Computed values

When a MgCdZn$_{2}$S$_{4}$(11-20) slab (#160) (9.8 Å slab) is calculated with PBEsol, the mean distance to the nearest neighbour is 2.329 Å, the distance between the film's outermost nuclei is 8.554 Å and the shortest distance between two atoms is 2.238 Å. We ran HSE06@PBE on the (11-20) surface of wurtzite BP (P63mc) (8.0 Å film) and found that its computed band gap is 1.92 eV. Experimentally, bulk BP (F-43m) has a band gap of 2.0 eV (298 K). We ran PBE on the (001) surface of HfTi4N5 (I4/m) (8.7 Å film) and found that its work function is 2.65 eV. We ran PBEsol on a Nb$_{5}$Te$_{4}$(001) slab (#87) (7.3 Å slab) and found that its mean distance to the nearest neighbour is 2.752 Å, its distance between the film's outermost nuclei is 5.930 Å and its shortest distance between two atoms is 2.725 Å. We ran PBEsol on the (001) surface of NiB (Cmcm) (4.5 Å film) and found that its density of states within about 0.2 eV of the Fermi level is 0.286 states/eV per atom. When InMo3 (Fm-3m) is calculated with PBE, the volume is 16.9 Å³ per atom. We ran PBEsol on Ni$_{2}$AlAs (#26) (remark: without LO-TO splitting) and found that its highest zone-center phonon frequency is 359 cm⁻¹. We ran PBE+D3(BJ) on ordered SnS$_{1.5}$Te$_{0.5}$ (#156) and found that its density of states within about 0.4 eV of the Fermi level is 0.254 states/eV per atom. When NaLaHf$_{2}$O$_{6}$ (#44) is calculated with mBJ (remark: doubtful), the hole mass (harmonic mean over directions) is 2.268 m_e. When a GaAl$_{2}$Sb$_{3}$(010) slab (#44) (13.1 Å slab) is calculated with LAK, the electron affinity is 3.93 eV. We ran PBEsol on the (110) surface of Li2ClF (P4/mmm) (11.8 Å film) and found that its ionization potential is 7.42 eV. We ran r2SCAN+rVV10 on orthorhombic NiGe (Pnma) (remark: doubtful: it includes the strain energy of another functional's geometry) and found that its formation energy is -0.30 eV per atom. We ran PBE on Zr$_{4}$C$_{3}$N (#221) (remark: doubtful: it includes the strain energy of another functional's geometry) and found that its energy of mixing from ZrN and ZrC in the Fm-3m structure is -42.88 meV/atom. We ran r2SCAN on the (11-20) surface of AlCu2InO4 (P-3m1) (7.8 Å film) and found that its surface energy is 0.91 J/m². We ran PET-OMAD-S (machine-learned potential) on a B atom occupying a C lattice site (B$_\text{C}$) in columbium carbide (#139) (+1.6% (001) epitaxial strain, dopant fraction 1/16) and found that its substitution energy is -0.05 eV. We ran rSCAN on an Al atom occupying a Ge lattice site (Al$_\text{Ge}$) in LaAuGe (#186) (25% Al substitution) and found that its density of states within about 0.4 eV of the Fermi level is 0.434 states/eV per atom. We ran revPBE on a sodium yttrium sulfide(11-20) slab (#166) (8.0 Å slab) (remark: doubtful: it includes the strain energy of another functional's geometry) and found that its surface energy is 0.69 J/m². When Sb substituting for Sn in IrSn2 (Fm-3m) (25% Sb) is calculated with PBE, the density of states within about 0.4 eV of the Fermi level is 0.292 states/eV per atom. When the (10-10) surface of 2H-SiC (P63mc) (13.3 Å film, hydrogen-capped) is calculated with PBE, the ionization potential is 4.97 eV. When HfZr$_{5}$ (#191) is calculated with PBE (remark: doubtful: it includes the strain energy of another functional's geometry), the energy of mixing from Zr and Hf in the P6/mmm structure is -20.25 meV/atom. We ran PBEsol on a neutral vacant In site (Va$_\text{In}$) in InGa$_{2}$N$_{3}$ (#186) (simulation box of 36 atoms) and found that its net spin moment of the cell is 3 μB and its largest spin moment on one atom is 0.489 μB. When an ordered Si$_{1.5}$Ge$_{0.5}$C(100) slab (#5) (9.9 Å slab) is calculated with SevenNet-0 (machine-learned potential), the surface energy is 1.01 J/m². When an AgLiCl$_{2}$(10-10) slab (#166) (4.3 Å slab) is calculated with HSE06@PBE, the computed band gap is 2.97 eV. When a neutral N-on-C antisite (N$_\text{C}$) in Hf$_{2}$CN (#166) (simulation box of 52 atoms) is calculated with r2SCAN, the density of states within about 0.4 eV of the Fermi level is 0.207 states/eV per atom. When an Y$_{2}$Pd$_{2}$Pb(100) slab (#127) (7.7 Å slab) is calculated with rev-vdW-DF2, the work function is 3.51 eV. When an ordered W$_{0.6}$Mo$_{0.4}$(100) slab (#12) (6.4 Å slab) is calculated with PBE, the work function is 4.33 eV. We ran r2SCAN on C54-titanium disilicide and found that its volume is 14.0 Å³ per atom. As measured, it has a volume of 14.14 Å³/atom (diffraction). We ran PBE on a CoPt$_{2}$Ni(110) slab (#47) (8.7 Å slab) and found that its density of states within about 0.2 eV of the Fermi level is 1.239 states/eV per atom, its spin polarisation near the Fermi level is -63.55 % and its largest spin moment on one atom is 2.088 μB. When the (001) surface of SrCuO2 (Cmcm) (4.0 Å film) is calculated with PBE, the electron affinity is 3.83 eV. We ran r2SCAN on a neutral In-on-As antisite in InAlAsSb (R3m) (28-atom cell, from the pure elements) and found that its formation energy is 1.14 eV. When an ultrathin sheet of WHfSTe$_{3}$ is calculated with PBEsol, the lattice constant a is 3.487 Å, the lattice constant b is 6.240 Å and the height between the outermost atoms is 3.844 Å. We ran PBEsol on PaSO (#216) and found that its density is 8.749 g/cm³, its mean distance to the nearest neighbour is 2.581 Å, its mean distance from O to its 4 nearest neighbours is 2.581 Å and its mean distance from S to its 4 nearest neighbours is 2.581 Å. As measured, PaSO (P4/nmm) has a density of 9.44 g/cm³ (X-ray).